compound	symmetry	method	volume per atom [Å^3/atom]	experiment
CdZn2BeTe4	I-42m	r2SCAN+rVV10	28.0	-
BaSnS2	P21/c	HSE06+D3	26.8	volume = 28.57 Å³/atom (diffraction)
Ba2FePdCuZnAs4	Pccm	r2SCAN	21.9	-
beta-cadmium indium selenide	I-4	r2SCAN+rVV10	28.6	-
Cu2CdSiSe4	P-42m	r2SCAN+rVV10	22.2	-
tetragonal YC2	I4/mmm	r2SCAN	13.9	volume = 13.95 Å³/atom (diffraction)
K2Ra2BaO4	Cm	r2SCAN	24.5	-
TaVB3	Cmcm	r2SCAN	9.1	-
gray tin (elemental tin)	-	r2SCAN+rVV10	34.9	volume = 34.19 Å³/atom (diffraction)
Be3SeS2	Pmn21	HSE06	15.2	-
YIr3	P63/mmc	r2SCAN	17.5	-
PbCu16Zn8Si7Te16S16	P2	r2SCANh	22.2	-
NaBiTe2	C2/c	r2SCAN+rVV10	32.6	-
Sr4GeTe2	Pnma	r2SCAN+rVV10	36.5	-
L12 ZrRh3	-	r2SCAN	15.2	volume = 15.14 Å³/atom (diffraction)
B2 lithium auride	-	r2SCAN	14.8	-